Mg2FeB6 in C2/m / DFT-PBE / volume per atom 8.9 Å3/atom
SiO<sub>2</sub> (silicon dioxide) in Ima2, No. 46, +1.6% isotropic strain within the (001) plane / DFT-PBEsol / calculated electronic band gap 5.64 eV [lab value: unstrained SiO2 (quartz, P3121): band gap = 9.0 eV (approximate)]
ordered SnSSe<sub>0.5</sub>Te<sub>0.5</sub>, two-dimensional crystal / DFT-r2SCAN (remark: doubtful) / work function 5.18 eV
AlCu in R-3m, No. 166 / optB88-vdW / volume per atom 14.0 Å3/atom [lab value: AlCu (C2/m): volume = 14.03 Å³/atom (diffraction)]
Na<sub>9</sub>Ga<sub>4</sub> in Cmcm, No. 63 / r2SCAN+D4 / density of states N(E) averaged over approximately E<sub>F</sub> ± 0.4 eV 0.377 states/eV per atom
BaSnZr<sub>2</sub>O<sub>6</sub> in Amm2, No. 38 / DFT-PBEsol / average electron effective mass 0.66 m0
PdPt2 in P-3m1 / PET-OMat-S (machine-learned potential) / lowest q = 0 optical phonon frequency ν<sub>opt</sub> (minus sign if imaginary) 61.69 cm^-1
Bi<sub>2</sub>InSbTe<sub>6</sub>, two-dimensional crystal, strained +1.5% along both in-plane axes / PBE+D3(BJ) (remark: doubtful) / CBM depth below vacuum 4.90 eV
rocksalt strontium selenide in Fm-3m, No. 225, +2% isotropic strain within the (001) plane / GLLB-SC / calculated lowest direct bandgap 4.918 eV [lab value: unstrained SrSe (Fm-3m): smallest direct gap = 4.47 eV (single crystal, optical spectra)]
ordered W<sub>0.5</sub>Mo<sub>0.5</sub>SSe in P3m1, No. 156, at 0.5 GPa / PBE+D3(BJ) / average electron effective mass 0.54 m0
ordered Ta<sub>0.25</sub>Nb<sub>0.75</sub>W in Cmmm, No. 65, under +4.5% shear between [001] and [010] / DFT-PBEsol / density of states N(E) averaged over approximately E<sub>F</sub> ± 0.2 eV 0.665 states/eV per atom / total energy per atom referenced to zero strain 11.88 meV atom⁻¹ / tangential stress 5.069 GPa
ordered Hf<sub>0.5</sub>Zr<sub>0.5</sub>GeSe<sub>4</sub> in P2, No. 3 / DFT-PBE / average electron effective mass 0.27 m0